First-principles data

Sc2InN3 (space group P-3m1) was studied in PET-OMAD-S (machine-learned potential), where its formation energy per atom equals -1.32 eV per atom.
Within DFT (PBEsol), Zn2SnO4 (space group Pbam) (+1% biaxial strain in the (001) plane, other dimensions held) is found to have a m_e* of 0.16 m_e. In the lab, unstrained Zn2SnO4 (Fd-3m) shows an electron mass of 0.23 m_e.
B2 NiAl (-2% uniaxial strain along [111]) was studied in EAM (force field), where its V/N equals 13.2 Å3/atom. Experimentally, unstrained NiAl (Pm-3m) has a volume of 11.96 Å³/atom (diffraction).
Within r²SCAN+rVV10, MnPtAgGe (space group F-43m) is found to have a theoretical bandgap of 0.00 eV.
Within HSE06 hybrid DFT, PbSi2C3 (space group P3m1) (remark: doubtful: the pseudopotential, basis or grid may have caused an error) is found to have a theoretical direct band gap of 2.798 eV.
Ti4PtZn (space group C2/m) was studied in SevenNet-0 (machine-learned potential), where its min. optical phonon freq. at Γ (imag. as negative) equals 25.67 cm^-1.
Within PET-OMat-S+D3(BJ) (machine-learned potential), SnCdTe2 (space group R3m) (+3% shear strain between [1-100] and [11-20]) is found to have an elastic strain energy of 0.931 meV per atom and a tangential stress of 0.282 GPa.
Fe4Pt3Pd (space group Cmmm) was studied in r2SCAN meta-GGA, where its density of states N(E) averaged over approximately E_F ± 0.2 eV equals 0.631 states/eV per atom, its degree of spin polarisation around E_F equals -54.44 % and its largest single-site spin moment (m_max) equals 3.248 μ_B.
Within revPBE, CsCl-type ZrRu is found to have a density of states N(E) averaged over approximately E_F ± 0.2 eV of 0.306 states/eV per atom and an avg. Fermi velocity v_F of 5.839 10⁵ m/s.
Within DFT (PBE), WTi3O8 (space group Cmmm) is found to have a formation energy per atom of -2.72 eV per atom.
Hf4AlN3 (space group P6_3/mmc) (+1% biaxial strain in the (0001) plane) was studied in DFT (PBE), where its V/N equals 13.9 Å3/atom.
Within DFT (PBEsol), O'3-NaNiO2 (space group C2/m) (-1.2% biaxial strain in the (001) plane) is found to have a V/N of 9.6 Å3/atom. As measured, unstrained NaNiO2 (C2/m) has a volume of 9.98 Å³/atom (diffraction).
SrMn2O5 (space group C2) was studied in PBE+U, where its largest single-site spin moment (m_max) equals 3.310 μ_B.
Within PBE0@PBE, GeSi2N4 (space group Cc) is found to have a theoretical direct band gap of 5.821 eV.
PtCu3Al8 (space group C222) (+1.5% biaxial strain in the (001) plane, other dimensions held) was studied in DFT-LDA, where its density of states N(E) averaged over approximately E_F ± 0.4 eV equals 0.384 states/eV per atom.
Within PET-MAD-S 1.6 (machine-learned potential), TaSbO5 (space group I4mm) is found to have a V/N of 18.3 Å3/atom.
Pb7S6Se (space group R3m) was studied in WC (remark: doubtful: it includes the strain energy of another functional's geometry), where its formation energy per atom equals -0.32 eV per atom.
PbSnSSe (space group Pm) (-3% biaxial strain in the (001) plane, other dimensions held) was studied in DFT-LDA (remark: doubtful: the gap is so narrow that the bands may be inverted), where its m_e* equals 0.21 m_e.
Hf3InN4 (space group Pm-3m) was studied in DFT (PBE) (remark: without LO-TO splitting), where its ω_max(Γ) equals 473 cm^-1.
Within DFT (PBE), Ta2NbCrN4 (space group P3m1) (+1.2% biaxial strain in the (0001) plane) (remark: doubtful) is found to have a V/N of 12.6 Å3/atom.
Within DFT (PBEsol), HfTiO4 (space group I-4m2) (at 5 GPa) (remark: without LO-TO splitting) is found to have an ω_max(Γ) of 709 cm^-1.
Within DFT (PBEsol), RbMgBO3 (space group P6_3/mmc) is found to have a min. optical phonon freq. at Γ (imag. as negative) of 85.68 cm^-1, an ε_∞ (isotropic average) of 3.056, a zero-frequency electronic refractive index (directional average) of 1.748 and a Δn (n_e − n_o) of -0.060.
Within DFT (PBE), Rb2FCl (space group Pma2) (-1% uniaxial strain along [100]) is found to have an elastic strain energy of 0.442 meV per atom and a tension-positive uniaxial stress of -0.326 GPa.
Hf3Pt (space group P6_3/mmc) (at 5 GPa) was studied in SevenNet-0 (machine-learned potential), where its V/N equals 19.3 Å3/atom.